Calculated properties

According to r2SCAN+rVV10, ordered Hg₀.₂₅Zn₀.₇₅Te [P4̄3m] has a density of 6.35 g/cm³, an energy above competing phases of 10 meV/atom and a cohesive energy of 2.41 eV/atom.
According to BEEF-vdW, Cu₃Ag [P4/nmm] has a calculated band gap of 0.00 eV.
At the r2SCAN+rVV10, against HSE06's band edges level, an interstitial H atom in Dy₃S₂Cl₅ [Pnma] (remark: 4f levels left out) shows a defect's deepest level, from the nearer band edge of 1.81 eV, a defect's donor level, below the conduction-band bottom of 1.81 eV, a defect's acceptor level, above the valence-band top of 2.52 eV and a formation energy of interstitial H⁺ at the valence-band top of -0.49 eV.
According to r2SCAN, a (110) slab of full-Heusler Co₂MnGe has an adsorption energy of O by r2SCAN of -0.84 eV, an adsorption energy of N by r2SCAN of -0.95 eV and an adsorption energy of N less that of O by r2SCAN of -0.107 eV.
At the RPBE level, a (110) slab of RuGe₂ [C2/m] shows a surface energy of 1.01 J/m².
According to r2SCAN, a (311) slab of NbRu₂Be [Fm3̄m] has a work function of 3.71 eV.
At the LDA level, the (001) surface of Zr3ZnO [Cmcm] shows a surface energy of 2.09 J/m².
According to HSE06, ordered In₀.₅Ga₀.₅O [R3̄m] has a volume of 12.6 Å³ per atom.
According to r2SCAN+rVV10, Ba₂ZnSe₃ [Pnma] has an energy of formation of -1.89 eV per atom.
According to HSE06, Na₃BiO₄ [P2/c] has a calculated band gap of 2.58 eV. In experiments on it, the band gap is 2.61 eV (monoclinic, powder).
According to r2SCAN, an interstitial P atom in V₃B₂ [P4/mbm] has a change of the cell's net moment with one P atom added of 0.00 μB.
According to r2SCAN+rVV10, CdSiP2 [I-42d] has a density of 3.99 g/cm³, an energy above competing phases of -121 meV/atom and a cohesive energy of 3.59 eV/atom. As measured, it has a density of 4 g/cm³ (chalcopyrite).